Computed values

Calculations on L12 CrPt3 (+0.75% (001) biaxial strain) with hybrid DFT (HSE06) yield a volume per atom of 14.8 A^3/atom. Experiment gives unstrained CrPt3 (Pm-3m) a volume of 14.52 Å³/atom (diffraction).
With BLYP, we obtain for hexagonal rubidium phosphide [No. 194] a volume per atom of 44.3 A^3/atom.
Calculations on monoclinic Y4AsP2Se [No. 10] (+1.5% (001) biaxial strain) with rev-vdW-DF2 yield a volume per atom of 23.7 A^3/atom.
With hybrid DFT (HSE06), we obtain for BaSnS3 [R-3c] a volume per atom of 25.1 A^3/atom.